Ba2YGaTe5 [Cmc21]
functional: DFT-r2SCAN
B_0: 30 GPa

monoclinic MnCuO2 [C2/c, #15]
functional: r²SCAN+U
B_0: 137 GPa
experiment: MnCuO2 (monoclinic distorted delafossite, C2/m): bulk modulus = 116 GPa (powder, synchrotron XRD in diamond anvil cell)